Computed values

LiFeSe2 (R-3m) was studied in GGA-PBEsol, where its formation energy from the elements equals -0.6 eV per atom.
NaLiHfF6 (P312, #149) was studied in HSE (remark: doubtful: it includes the strain energy of another functional's geometry), where its formation energy from the elements equals -3.6 eV per atom.
Within GGA-PBEsol, Ti3Si5C8 (P3m1) is found to have a formation energy from the elements of -0.1 eV per atom.
SnTaSTe3 (P3m1, #156) was studied in HSE06+D3(BJ), where its formation energy from the elements equals -0.3 eV per atom.
Within vdW-DF2, Ti2InGe (P4/mmm, #123) is found to have a formation energy from the elements of -0.1 eV per atom.
Within LAK, TiVCN (R3m, #160) (remark: doubtful: it includes the strain energy of another functional's geometry) is found to have a formation energy from the elements of -1.1 eV per atom.
Within HSE, Ba3Sr3SnPb2Ge3 (C2) is found to have a formation energy from the elements of -0.6 eV per atom.
BeTl2TiTe4 (Fmm2, #42) was studied in r²SCAN, where its formation energy from the elements equals -0.5 eV per atom.
Within GGA-PBEsol, Ru4IrRhSi2 (P-4m2, #115) is found to have a formation energy from the elements of 0.0 eV per atom.
Within GGA-PBEsol, MgZn3Se4 (P-4m2, #115) is found to have a formation energy from the elements of -0.8 eV per atom.
Within PBEsol+D3, S2I (C2/m, #12) is found to have a formation energy from the elements of -0.2 eV per atom.
CaMgFeGa2 (P4/mmm, #123) was studied in GGA-PBEsol (remark: not the ground state; doubtful), where its formation energy from the elements equals -0.2 eV per atom.
Ta2AuAl (I4/mmm, #139) was studied in HSE, where its formation energy from the elements equals -0.3 eV per atom.
Within rVV10, IrSnTe4 (P2/m, #10) is found to have a formation energy from the elements of -0.2 eV per atom.
Zn8S3O2SeTe2 (Pmm2) was studied in GGA-PBEsol, where its formation energy from the elements equals -0.7 eV per atom.
Within r²SCAN, SrRuS3 (Pnma, #62) (remark: doubtful) is found to have a formation energy from the elements of -1.0 eV per atom.
BaSn3O4 (P-62c, #190) was studied in HSE (remark: doubtful: it includes the strain energy of another functional's geometry), where its formation energy from the elements equals -1.7 eV per atom.
Ba3PbO5 (P-43m, #215) was studied in OFR2, where its formation energy from the elements equals -2.1 eV per atom.
LaAsS4 (I41/a, #88) was studied in r²SCAN, where its formation energy from the elements equals -1.0 eV per atom.
Sn2Si11C (Imm2, #44) was studied in r²SCAN, where its formation energy from the elements equals 0.3 eV per atom.
Within r²SCAN, Ba6Zn2CdIn3 (Immm, #71) is found to have a formation energy from the elements of -0.4 eV per atom.
Within r²SCAN, Ca2Li4Zn3Ga (P-4m2, #115) is found to have a formation energy from the elements of -0.1 eV per atom.
Au2Pb3 (P63/mmc, #194) was studied in HSE, where its formation energy from the elements equals -0.1 eV per atom.
Within r²SCAN, B2 TiAl (Pm-3m, #221) is found to have a formation energy from the elements of -0.3 eV per atom. In experiments on TiAl (P4/mmm), the formation enthalpy is -73 kJ/mol, or -0.38 eV/atom.